DFT results

HgZn2Te3 in Cmc2_1, No. 36 by hybrid DFT (HSE06) => ΔEf -0.50 eV/atom
Sr3Y2O6 in P-3m1, No. 164 by r²SCAN+rVV10 => ΔEf -3.42 eV/atom
Zn3BeS4 in P6_3mc, No. 186 by DFT (r2SCAN) => ΔEf -1.02 eV/atom
scheelite-type NaReO4 by r²SCAN+rVV10 => ΔEf -2.00 eV/atom [experiment: formation enthalpy = -1057 kJ/mol (evaluated thermochemical data)]
GeSiTe3 in R-3, No. 148 by r²SCAN+rVV10 => ΔEf -0.06 eV/atom
SiC3 in Pnnm by r²SCAN+rVV10 => ΔEf 0.12 eV/atom
ordered Ga0.5Al0.5S in R3m, No. 160 by r²SCAN+rVV10 => ΔEf -0.91 eV/atom
LiLuSn in F-43m, No. 216 by DFT (r2SCAN) => ΔEf -0.48 eV/atom
LaNiGa2 in Cmmm, No. 65 by DFT (r2SCAN) => ΔEf -0.67 eV/atom
HfPdGe in F-43m, No. 216 by DFT (r2SCAN) => ΔEf -0.78 eV/atom
Li2MgNb4O8 in P2/m, No. 10 by DFT (r2SCAN) => ΔEf -2.65 eV/atom
PbHfO3 in R-3, No. 148 by DFT (r2SCAN) => ΔEf -2.72 eV/atom